Simulation summary

formula	symmetry	system	functional	remark	result	experiment
Ti3Co2Al2	C2/m	+1.5% biaxial strain in the (001) plane	MACE-MPA-0 (machine-learned potential)	-	volume 14.5 Å³ per atom	-
tetragonal tungsten silicide	I4/mmm	-	revPBE	-	volume 13.8 Å³ per atom	volume = 13.48 Å³/atom (diffraction)
La3NiMnO8	Cmcm	-	PBE+U	-	lattice constant a 5.950 Å; lattice constant b 17.59 Å; lattice constant c 7.515 Å	-
ordered PbZr0.5Ti0.5O3	Pmm2	-	r2SCAN+rVV10	without LO-TO splitting	top optical phonon 729 cm⁻¹	-
InF3	Pm-3m	-	r2SCAN+SOC	-	shear modulus (Hill average) 36.66 GPa; Young's modulus (Hill average) 97.62 GPa; elastic constant C11 240.6 GPa; elastic constant C12 24.54 GPa; elastic constant C44 14.11 GPa; Poisson's ratio (Hill average) 0.332	-
CoNiSi2Ge2	R-3m	-	DFT (PBE)	-	density of states at the Fermi level 0.208 states/eV per atom	-
Ga6N5P	Cm	+1.5% biaxial strain in the (001) plane	DFT (PBEsol)	-	longest distance from N to its first shell of neighbours 2.039 Å; strain normal to the (001) plane -1.122 %	-
zinc-blende GaP	F-43m	-	SCAN	-	calculated band gap 1.89 eV	band gap = 2.3 eV (p-type)
Ba2TiPbO6	P4/mmm	-	PW91	-	mean electron mass 0.29 electron masses	-
Al6PAs5	Pm	-1.5% biaxial strain in the (001) plane	DFT-LDA	-	hole mass (harmonic mean over directions) 0.252 m_e	-
TiTa2Al9	Fmmm	+1% biaxial strain in the (001) plane	PET-OMat-S (machine-learned potential)	without LO-TO splitting	top optical phonon 360 cm⁻¹	-
Pb3ZnS4	R-3m	at 2 GPa	DFT (PBEsol)	-	change in volume -2.806 %	-
niobium indium carbide MAX phase	-	-	DFT (PBEsol)	-	energy of formation -0.54 eV per atom	-
K2CdSiSe4	I-4	-	DFT (PBE)	-	energy of formation -0.87 eV per atom	-
titanium(IV) oxide (TiO2)	I41/amd	on the lattice of HfO2	LDA (VWN)	-	mean electron mass 0.72 electron masses	unstrained TiO2 (anatase, I41/amd): electron mass = 1 m_e (approximate)
B4 magnesium monoxide	-	-2.4% uniaxial strain along [1-100]	PBE0@PBE	-	calculated smallest direct gap 5.905 eV	unstrained MgO (rock-salt, Fm-3m): band gap = 8.0 eV (approximate value)
ordered Hf0.75Zr0.25O2	Pmm2	-	PBE0@PBE	-	calculated band gap 7.11 eV	-
BaSr2TiCrO8	R3m	-	DFT (PBE)	-	calculated band gap 1.41 eV	-
ordered In0.5GaAl0.5O3	Cm	+0.8% biaxial strain in the (001) plane	MACE-MPA-0 (machine-learned potential)	-	energy relative to the unstrained cell 1.297 meV/atom; mean in-plane stress, positive in tension 2.219 GPa	-
ZrPtSe4	P2/m	-	PBE0	-	calculated band gap 0.97 eV	-
ordered Hf0.25Zr0.5Ti0.25O2	C222	-	HSE06 hybrid DFT	-	calculated band gap 4.52 eV	-
GaAl6As7	R3m	-	DFT (PBE)	-	mean electron mass 0.10 electron masses	-
Si2ZrO6	Immm	-	DFT-LDA	-	calculated band gap 2.08 eV	-
In2S3	Cc	-	r2SCAN meta-GGA	-	lowest optical phonon at the zone centre (negative if imaginary) 49.36 cm⁻¹	-